Computed values

We ran PET-MAD-S 1.6+D3(BJ) (machine-learned potential) on BiSb3S2Se2Te2 [Pm] (-2.4% uniaxial strain along [100]) and found that its volume is 29 Å³/atom.
We ran rVV10 on C6H4ClNO [P21, #4] (ε_biax = -1% in the (100) plane) and found that its volume is 11 Å³/atom.
When LiAu5 [P-62m, #189] is calculated with TM, the volume is 17 Å³/atom.
When Cs2SnClBr5 [I4mm] is calculated with PET-MAD-S 1.6 (machine-learned potential), the volume is 36 Å³/atom.
When Cd3MgSeTe3 [P3m1, #156] (ε_biax = -3.6% in the (0001) plane) is calculated with PET-OMat-S (machine-learned potential), the volume is 33 Å³/atom.
When Nb4Ti [I4/m, #87] is calculated with PET-OMat-S (machine-learned potential), the volume is 18 Å³/atom.
We ran GGA-PBEsol on AlCo2Ti [P4/mmm, #123] and found that its volume is 12 Å³/atom.
When MoSeTe [P63mc, #186] is calculated with r2SCAN+D3(BJ), the volume is 23 Å³/atom.
We ran r²SCAN on TiZnSn [P63/mmc] and found that its volume is 18 Å³/atom.
We ran GFN1-xTB (tight binding) on simple cubic Sn and found that its volume is 24 Å³/atom. In the lab, Sn (I41/amd) shows a volume of 27.06 Å³/atom (298 K, diffraction).
When W2TaHfSi4C8 [Cm, #8] is calculated with GGA-PBEsol, the volume is 12 Å³/atom.
When CrNb5HfN7 [I4mm, #107] is calculated with r²SCAN, the volume is 11 Å³/atom.
When Al5Ag3 [Pmmm, #47] is calculated with AM05, the volume is 16 Å³/atom.
We ran MS1 on hexagonal WC and found that its volume is 10 Å³/atom. In the lab, WC (P-6m2) shows a volume of 10.32 Å³/atom (diffraction).
We ran r2SCAN-L on AlRuCrHf [F-43m, #216] and found that its volume is 15 Å³/atom.
When GaMnNi2 [I4/mmm, #139] (external pressure of 5 GPa) is calculated with GGA-PBEsol, the volume is 11 Å³/atom.